According to HSE06, BaAg2PbSi in No. 107 has a computed E_g of 0.0 eV.
At the M06-SX level, MgZn5Se2Te4 in No. 156 (uniaxial strain ∥ [1-100]: +2.25%, transverse dimensions constant) shows a computed E_g of 1.7 eV.
According to M11-L, BrI in No. 63 (optimized starting from the Cmc2_1 phase) has a computed E_g of 1.4 eV.
According to HSE12s, YAg2Ga2 in No. 139 has a computed E_g of 0.0 eV.
At the DD-PBE0 level, Na2AlH5 in P4/mmm shows a computed E_g of 4.4 eV.
At the HSE06 level, ScCN2F in Cmcm shows a computed E_g of 3.1 eV.
In experiments on SrMnO3 (4H hexagonal perovskite, P63/mmc), the band gap is 2.5 eV (film, UV-Vis transmission). At the PBEsol level, strontium manganite in No. 167 (remark: not the ground state) shows a computed E_g of 0.0 eV.
According to PBEsol, ordered Ti4Si0.5Ge0.5C2S in No. 44 (under 4 GPa pressure) has a computed E_g of 0.0 eV.
In the lab, unstrained PdIn (B2, Pm-3m) shows a band gap of 0 eV (a metal, no gap). According to HSE06, PdIn in Pm-3m (+3% biaxial strain in the (111) plane) has a computed E_g of 0.0 eV.
According to HSE06, InYAl2N4 in P3m1 (+1.5% biaxial strain in the (0001) plane) has a computed E_g of 2.4 eV.
Experimentally, AgInS2 (Pna21) has a band gap of 1.96 eV (orthorhombic, single crystal). According to RS-DDH, orthorhombic silver indium sulfide has a computed E_g of 1.5 eV.
According to PBEsol0, ordered In0.875Ga0.125Te0.375Se0.625 in No. 156 (under 4.5 GPa pressure) has a computed E_g of 1.3 eV.
According to LDA, TaVSSe3 in No. 156 (lattice fixed to that of TaSnSSe3) has a computed E_g of 0.0 eV.
According to HSE06, La4AgS7 in No. 12 has a computed E_g of 0.0 eV.
According to HSE06+D3, C14H4Br10 in No. 2 has a computed E_g of 3.7 eV.
At the B3LYP level, ordered Cd0.5Hg0.5S0.5Se0.5 in No. 46 shows a computed E_g of 1.1 eV.
According to HSE12s, ordered Hf0.5Zr0.5Pt6In in No. 139 (+4.5% (110) biaxial strain, out-of-plane dimension fixed) has a computed E_g of 0.0 eV.
According to LC-ωPBE, C8H20AsLiO4 in No. 15 (under 3 GPa pressure) has a computed E_g of 6.5 eV.
At the HSE06 level, FePd7 in No. 225 (ε_biax = +2.25% in the (110) plane) shows a computed E_g of 0.0 eV.
According to HSE06, anti-K2NiF4-type Ca4As2O (ε_biax = +0.75% in the (100) plane) has a computed E_g of 2.0 eV.
According to r2SCAN, Sc2AlNbO7 in No. 12 (C2/m ordered phase, 0% dissimilar pairs) has a computed E_g of 2.0 eV.
At the GW (G0W0 from HSE06) level, ordered Ga0.5In0.5P0.5As0.5 in No. 25 shows a computed E_g of 1.4 eV.
At the vdW-DF-C09 level, C15H15N3O2 in No. 2 (under 1 GPa pressure) shows a computed E_g of 1.3 eV.
Experimentally, unstrained In2O3 (Ia-3) has a band gap of 2.8 eV (indirect). At the HSE06 level, bixbyite In2O3 in Ia-3 (+0.75% biaxial strain in the (111) plane) shows a computed E_g of 2.5 eV.